{"formula": "Ga3AsSb2", "sg": "P3m1", "case": "(11-20) surface plane, 4.2 Å thick", "xc": "PBE+D3", "valence band maximum below the vacuum level [eV]": 4.91}
{"formula": "HfZr3Se8", "sg": "P-3m1", "case": "sheet, 3 layers", "xc": "r²SCAN+rVV10", "valence band maximum below the vacuum level [eV]": 5.83}
{"formula": "TiSi3C4", "sg": "P3m1", "case": "(11-20) surface plane, 7.8 Å thick", "xc": "HSE06", "valence band maximum below the vacuum level [eV]": 5.13}
{"formula": "ordered MoS1.25Se0.25Te0.5", "sg": "Cm", "case": "free-standing 2D crystal, 1-layer", "xc": "LDA", "remark": "doubtful", "valence band maximum below the vacuum level [eV]": 5.18}
{"formula": "YF3", "sg": "Pnma", "case": "(010) surface, 6.9 Å film", "xc": "PBE0@PBE", "valence band maximum below the vacuum level [eV]": 11.33}
{"formula": "Al3PAs2", "sg": "P3m1", "case": "(11-20) surface, 7.9 Å film", "xc": "r²SCAN", "valence band maximum below the vacuum level [eV]": 5.76}
{"formula": "Sb2Se3", "sg": "Pnma", "case": "sheet, 1 layer", "xc": "rev-vdW-DF2", "valence band maximum below the vacuum level [eV]": 5.51, "experiment": "Sb2Se3 (orthorhombic, Pbnm setting, Pnma): ionisation energy = 5.13 eV ((100) face, XPS valence band edge and secondary electron cut-off)"}
{"formula": "ordered Sr0.5Ca0.5H2", "case": "slab model of the (010) surface, thickness ≈ 14 Å, indices referred to the ordered cell, F substituted for the outermost H", "xc": "LDA", "valence band maximum below the vacuum level [eV]": 4.02}
{"formula": "PbTiCl6", "sg": "R3", "case": "free-standing 2D crystal, 2L", "xc": "PBEsol", "remark": "doubtful: the cells may differ in a second way, such as a distortion that only some of them made, so their differences needn't come from the stated change", "valence band maximum below the vacuum level [eV]": 7.67}
{"formula": "zinc-blende Si0.5Ge0.5", "case": "(110) surface plane, 9.8-Å-thick slab passivated with hydrogen", "xc": "PBE", "valence band maximum below the vacuum level [eV]": 4.47}
{"formula": "H5As3O10", "sg": "P-1", "case": "free-standing 2D crystal, 1-layer", "xc": "PBEsol+D3(BJ)", "valence band maximum below the vacuum level [eV]": 7.37}
{"formula": "ordered Hf0.5Zr0.25Ti0.25S2", "sg": "P2/m", "case": "free-standing 2D crystal, 2L", "xc": "r²SCAN+D3(BJ)", "valence band maximum below the vacuum level [eV]": 6.56}
{"formula": "beta-InGaO3", "case": "(100) surface plane, 19.1 Å thick", "xc": "PBEsol", "valence band maximum below the vacuum level [eV]": 6.69}
{"formula": "SnCdTe2", "sg": "R-3m", "case": "(11-20) surface, 4.4 Å film", "xc": "LDA", "valence band maximum below the vacuum level [eV]": 5.11}
{"formula": "AlN", "case": "slab model of the (110) surface, approximately 9 Å thick", "xc": "PBE", "valence band maximum below the vacuum level [eV]": 4.53}
{"formula": "BSb", "sg": "F-43m", "case": "(110) surface plane, 3.7 Å thick", "xc": "HSEsol", "valence band maximum below the vacuum level [eV]": 5.44}
{"formula": "scacchite (MnCl2)", "sg": "R-3m", "case": "free-standing 2D crystal, 2L", "xc": "HSEsol", "remark": "not the ground state", "valence band maximum below the vacuum level [eV]": 7.77}
{"formula": "ordered AlAs0.5P0.5", "sg": "Pmc2_1", "case": "(010) surface plane, 6.8 Å thick", "xc": "PBE+D3(BJ)", "valence band maximum below the vacuum level [eV]": 5.25}
{"formula": "GaAl4P5", "sg": "R3m", "case": "(11-20) surface, 3.9 Å film", "xc": "PBEsol", "valence band maximum below the vacuum level [eV]": 5.94}
{"formula": "CdCl2", "sg": "R-3m", "case": "free-standing 2D crystal, 3L", "xc": "HSE06@PBE", "valence band maximum below the vacuum level [eV]": 8.91}
{"formula": "LiZnN", "case": "slab model of the (110) surface, approximately 10 Å thick, with In on the outermost Li sites", "xc": "HSE06@PBE", "valence band maximum below the vacuum level [eV]": 4.94}
{"formula": "monoclinic GeP", "sg": "C2/m", "case": "free-standing 2D crystal, 1-layer", "xc": "rev-vdW-DF2", "valence band maximum below the vacuum level [eV]": 5.80}
{"formula": "HfO2", "sg": "P4_2/nmc", "case": "(100) surface plane, 5.4 Å thick", "xc": "r²SCAN", "valence band maximum below the vacuum level [eV]": 4.94}
{"formula": "PbSnS2", "sg": "C2/m", "case": "(100) surface plane, 8.2 Å thick", "xc": "HSE06", "valence band maximum below the vacuum level [eV]": 4.82}